CHGNet 0.3.0 (machine-learned potential) run on MgZn₃O₄ (P3m1), +1.5% uniaxial strain along [0001] finished: strain energy Es = 0.866 meV per atom, uniaxial stress σ (positive in tension) = 1.571 GPa
HSE run on rutile titanium dioxide, at 2.5 GPa finished: mean atomic volume = 10.2 Å3/atom [observed: TiO2 (P42/mnm) at ambient pressure: volume = 10.41 Å³/atom (diffraction)]